DFT results

formula & symmetry & case & method & result & lab value \\
\hline
ordered CsCl$_{0.25}$Br$_{0.75}$ & Pm$\bar{3}$m & - & r2SCAN+SOC & volume 48 Å³ per atom & - \\
MnPd2PtO6 & Cmmm & - & LDA+U & density of states within about 0.2 eV of the Fermi level 0.378 states/eV per atom; spin polarisation near the Fermi level -6.50 %; largest spin moment on one atom 4.460 μB & - \\
Cu4TiTe4 & I-42m & - & PET-OMAD-S (machine-learned potential) & volume 23 Å³ per atom & - \\
α-platinic oxide & P6$_{3}$mc & +1% (0001) biaxial strain & GW (G0W0@r2SCAN) & theoretical band gap 2.6 eV & PtO2 (P-3m1): band gap = 1.8 eV (nanostructure, quoted from Jin et al.) \\